Simulation summary

Crystal, Symmetry, System, Functional, Computed smallest direct gap [eV], measured
Cd2Zn5Te7, R3m, -, PBEsol, 0.832, -
Ga3AlP2As2, R3m, -, HSE06, 2.033, -
zinc telluride, P6_422, -2.4% strain applied along the [1-100] axis, HSEsol, 1.406, "unstrained ZnTe (cubic, F-43m): band gap 2.2 eV (298 K)"
Na2CdSnSTe3, Cm, on the lattice of Na2ZnSnSTe3, HSE06, 1.327, -
chlorine azide, Cmc2_1, -, optB88-vdW, 2.445, -
lithium zinc phosphide, F-43m, -, ωB97X, 7.121, -
LiYAuIn, F-43m, -, HSEsol, 1.268, -
calcium oxide, -, -, HSE06, 5.676, "smallest direct gap 7.08 eV (assigned to Γ though others put the least direct gap at X, at an unstated temperature)"
Mg3CdTeS3, R3m, +0.5% strain applied along the [11-20] axis, r2SCAN50, 4.901, -
Mg2CdZnSe4, P3m1, -, PBEsol+D3(BJ), 1.468, -
Ba2BiSbO6, C2/m, -, HSE06, 3.956, -
Y2SSe2, Immm, using the Sc2SSe2 cell parameters, M06-SX, 1.913, -